Calculated properties

Task: estimate the PBEsol result for monoclinic Ca2 Cr1 Nb1 O6(010) surface (P21/c, monoclinic) (thickness t = 11.0 Å) (remark: not the ground state).
Answer: valence band maximum below the vacuum level 4.09 eV

Task: estimate the mBEEF result for rhombohedral C1 Sb2 Ta2 (R-3m, rhombohedral).
Answer: density of states within about 0.4 eV of the Fermi energy 0.435 states/eV per atom

Task: estimate the r2SCAN+rVV10 result for the Te_As defect (site 3 of 5) in monoclinic Al3 As5 In3 P1 (Pm, monoclinic) (1 of 10 replaced) (remark: doubtful).
Answer: substitution energy E_sub 1.13 eV

Task: estimate the PBEsol result for the (001) surface of Hf2CN (I41/amd) (9.1 Å film).
Answer: calculated energy gap 0.00 eV

Q: What does OFR2 give for cubic triniobium tin?
A: The density of states within about 0.4 eV of the Fermi energy is 1.174 states/eV per atom.

Q: What does PET-OMat-S (machine-learned potential) give for monoclinic La2 Na1 S2 Se2 Tl1 (P2/m, monoclinic)?
A: The mean atomic volume is 29.9 Å3/atom.

Task: estimate the N12 result for rhombohedral Ni9 Ti2 Y1 (R-3m, rhombohedral).
Answer: heat of formation -0.35 eV/atom

Task: estimate the r2SCAN result for hexagonal Ni2 Sn1 Zr1 (P63/mmc, hexagonal).
Answer: density of states within about 0.2 eV of the Fermi energy 0.652 states/eV per atom

Q: What does r2SCAN+SOC give for monoclinic Ir1 Pd1 Sr4 (C2/c, monoclinic)?
A: The density of states within about 0.4 eV of the Fermi energy is 0.493 states/eV per atom.

Task: estimate the LDA result for a (010)-oriented slab of Si1 Ta1 W1 (approximately 9 Å in thickness, {100}-oriented in the parent tetragonal frame, molybdenum in place of the outermost tantalum).
Answer: electron work function 4.41 eV

Task: estimate the PBEsol result for the C_N defect in hexagonal hafnium nitride (P63/mmc, hexagonal) (1 of 24 replaced).
Answer: substitution energy E_sub 1.92 eV

Task: estimate the r2SCAN result for tetragonal zinc silicate (I-42m, tetragonal).
Answer: calculated energy gap 3.27 eV
When Zn2SiO4 (willemite, R-3) is measured, the band gap is 5.4 eV.

Task: estimate the HSE06 result for the Te_Sn (q = 0) defect (next to 3 S and 3 Se) in rhombohedral ordered SnS0.75SeTe0.25 (R3m, rhombohedral) (supercell of 24 atoms).
Answer: calculated largest Eg near the Fermi energy 0.633 eV and calculated ε(lowest unoccupied) − ε(highest occupied) 0.633 eV

Task: estimate the PET-OMAD-S (machine-learned potential) result for the Al_Sc (q = 0) defect in rhombohedral Al1 N4 Sc2 Y1 (R-3m, rhombohedral) (relative to the pure elements, supercell of 32 atoms).
Answer: formation energy 2.20 eV

Task: estimate the rev-vdW-DF2 result for a 2D slab of rhombohedral Bi1 Hf1 Te1 (R-3m, rhombohedral) (N = 2 layers).
Answer: density of states within about 0.2 eV of the Fermi energy 0.456 states/eV per atom

Task: estimate the r2SCAN result for monoclinic Ge4 Hf4 Ni1(110) surface (C2/m, monoclinic) (thickness t = 10.4 Å).
Answer: calculated energy gap 0.00 eV

Task: estimate the PBEsol result for the V_Ni (q = 0) defect in trigonal Cu7 Ni2 (P-31m, trigonal) (supercell of 27 atoms).
Answer: density of states within about 0.4 eV of the Fermi energy 0.553 states/eV per atom

Q: What does PBEsol give for the F_Cl defect in a sheet of Cl2 Se2 Zr1 (25% F doping)?
A: The valence band maximum below the vacuum level is 5.81 eV.

Q: What does r2SCAN give for monoclinic S6 Sc5(010) surface (C2/m, monoclinic) (thickness t = 16.3 Å)?
A: The average distance from each atom to its closest neighbor is 2.545 angstrom, the slab thickness d between the centres of the outermost atoms is 14.93 angstrom and the min. internuclear distance is 2.454 angstrom.

Task: estimate the PET-OMat-S (machine-learned potential) result for CaC2-type barium peroxide(100) surface (thickness t = 15.1 Å).
Answer: specific surface energy 0.82 J m⁻²

Task: estimate the r2SCAN-L result for hexagonal Bi3 Ca5 O12 (P-62m, hexagonal).
Answer: density of states within about 0.4 eV of the Fermi energy 0.151 states/eV per atom

Task: estimate the WC result for tetragonal Ag2 Al1(100) surface (P4/nmm, tetragonal) (thickness t = 7.1 Å) (remark: doubtful).
Answer: density of states within about 0.2 eV of the Fermi energy 0.410 states/eV per atom

Task: estimate the PBEsol result for the Ga_In (q = 0) defect (site 2 of 2) in rhombohedral ordered In0.75Ga0.25N (R-3m, rhombohedral) (relative to the pure elements, supercell of 32 atoms).
Answer: formation energy -0.31 eV

Q: What does MACE-MPA-0 (machine-learned potential) give for orthorhombic PtSi (Pnma)?
A: The mean atomic volume is 15.2 Å3/atom.
In experiments on it, the volume is 14.95 Å³/atom (diffraction).

Task: estimate the HSE06 result for the Ag_Pb defect (site 2 of 3) in monoclinic Mg1 Pb3 S5 Sn1 (Cm, monoclinic) (1 of 9 replaced).
Answer: calculated largest Eg near the Fermi energy 0.766 eV and calculated ε(lowest unoccupied) − ε(highest occupied) 0.000 eV

Task: estimate the r2SCAN result for orthorhombic Ga2 Rh2 Sr1(010) surface (Fddd, orthorhombic) (thickness t = 7.8 Å).
Answer: average distance from each atom to its closest neighbor 2.581 angstrom, slab thickness d between the centres of the outermost atoms 6.462 angstrom and min. internuclear distance 2.403 angstrom

Q: What does r2SCAN+D4+SOC give for tetragonal Br1 Sb1 Sr2(101) surface (I41/amd, tetragonal) (thickness t = 5.8 Å)?
A: The specific surface energy is 0.45 J m⁻².

Task: estimate the HSEsol result for trigonal K1 Li2 Lu1 Sb2(11-20) surface (P-3m1, trigonal) (thickness t = 9.2 Å).
Answer: electron affinity 2.39 eV

Q: What does PET-OMat-S (machine-learned potential) give for tetragonal Fe4 Hf5 Mo1(110) surface (P4/mmm, tetragonal) (thickness t = 6.6 Å)?
A: The specific surface energy is 2.11 J m⁻².

Q: What does HSE03 give for the Ga_Pt (q = 0) defect in cubic Ga1 In8 Pt3 (Pm-3m, cubic) (supercell of 24 atoms)?
A: The density of states within about 0.4 eV of the Fermi energy is 0.277 states/eV per atom.

Task: estimate the HSE12s result for tetragonal Al1 Si1 Sr1 Zn2(100) surface (I4mm, tetragonal) (thickness t = 4.2 Å).
Answer: density of states within about 0.2 eV of the Fermi energy 0.409 states/eV per atom

Q: What does LDA give for the Ta_Sn defect (next to 4 S and 2 Se) in triclinic Nb2 S6 Se4 Sn3 (P1, triclinic) (1 of 6 replaced)?
A: The calculated ε(lowest unoccupied) − ε(highest occupied) is 0.000 eV.